Compound  Space group  Case  Theory  Remark  Result  measured
ordered NiGe0.5Si0.5 (100)  P21, no. 4  d_slab = 9.2 Å  DFT-PBE  -  work function 4.5 eV  -
Al2GeSiO7 (010)  Cm, no. 8  d_slab = 11.8 Å  DFT-PBEsol  -  E_surf 1.7 J/m²  -
SnSb2Se2Te2  R3m, no. 160  freestanding sheet, number of layers: 2  r2SCAN+rVV10  doubtful  ionization potential 5.2 eV  -
ordered Ta0.25Nb0.75N  P-6m2, no. 187  W dopant on a Ta site, 1 of 4 replaced  rev-vdW-DF2  -  density of states within about 0.4 eV of the Fermi energy 0.090 states/eV per atom  -
titanium tungsten aluminum carbide (TiW3Al2C2)  P3m1, no. 156  (11-20) facet, d_slab = 6.0 Å  PET-OMat-S (machine-learned potential)  -  E_surf 2.5 J/m²  -
4H-silicon carbide  P63mc, no. 186  neutral vacant C site (site 1 of 2), 72 atoms per supercell  DFT-PBEsol  -  M_tot per cell 2 μB; largest on-site spin moment 0.093 μB  -
rubidium palladium nickel sulfide (Rb4Pd3Ni3S8)  C2, no. 5  -  DFT-r2SCAN  -  calculated max. energy gap near E_F 1.143 eV; calculated gap between the highest occupied and lowest unoccupied levels 1.143 eV  -
Ga2NAs  P3m1, no. 156  -  DFT-PBEsol  -  density of states within about 0.4 eV of the Fermi energy 0.147 states/eV per atom  -
Ba2SrSnHf4O12  I4/mmm  -  MACE-MPA-0 (machine-learned potential)  -  volume per atom 15 Å^3/atom  -
Mo4Se3Te5  Cm  -  DFT-r2SCAN  doubtful: it includes the strain energy of another functional's geometry  enthalpy of formation -0.4 eV per atom  -
In2GaP2As  Imm2  (010) surface, 12.3 Å film  vdW-DF-C09  -  ionization potential 4.9 eV  -
ordered PtGe0.5Si0.5 (100)  Pmma, no. 51  d_slab = 7.5 Å  DFT-PBEsol  -  work function 5.0 eV  -
TiSn2S3Se3  P3m1  Bi substituting for Sn (next to 3 S and 3 Se), 25% Bi  r2SCAN+D3(BJ)  -  density of states within about 0.4 eV of the Fermi energy 0.185 states/eV per atom  -
Ga3PAs2  Imm2  (010) surface, 11.8 Å film  RPBE+D3  -  calculated minimum direct band gap 1.247 eV  -
GeTe  Cm  neutral Ge-on-Te antisite, under -1.6% of biaxial strain in the (10-10) plane, 32-atom cell, Ge-rich  PW91  doubtful: it includes the strain energy of another functional's geometry  formation energy 0.9 eV  -
Janus SnSSe  P3m1  sheet, 1 layer  r2SCAN+D3(BJ)  -  calculated bandgap 1.2 eV  SnSSe (alloy, P-3m1): band gap = 1.59 eV (nanostructure, diffuse reflectance)
BN (boron nitride)  P-6m2, no. 187  freestanding sheet, number of layers: 4  rev-vdW-DF2  -  harmonic average of the effective mass of holes over crystal directions 0.927 mₑ  -
W7Ta intermetallic  P-4m2, no. 115  -  GFN1-xTB (tight binding)  -  volume per atom 17 Å^3/atom  -
MgMnRh4O8  F-43m  -  DFT-r2SCAN  doubtful: it includes the strain energy of another functional's geometry  enthalpy of formation -1.4 eV per atom  -
indium gallium aluminum nitride (In3Ga2AlN6)  Cm, no. 8  Hg dopant on a Ga site (site 1 of 2), 1 of 6 replaced  r2SCAN+rVV10  -  M_tot per cell 1 μB; largest on-site spin moment 0.222 μB  -
WTe2  -  sheet  HSE06+D3(BJ)-ATM  -  calculated bandgap 1.7 eV  -
InGaN2  P3m1  (11-20) surface, 10.1 Å film  DFT-PBEsol  -  E_surf 1.4 J/m²  -
corundum-type lutetium sulfide (0001)  -  d_slab = 6.0 Å  PET-OMat-S (machine-learned potential)  -  E_surf 0.9 J/m²  -
CaRuO3  Pnma  -  DFT-r2SCAN  -  density of states within about 0.4 eV of the Fermi energy 0.323 states/eV per atom; spin polarization P close to the Fermi level -93.29 %; largest on-site spin moment 1.135 μB  -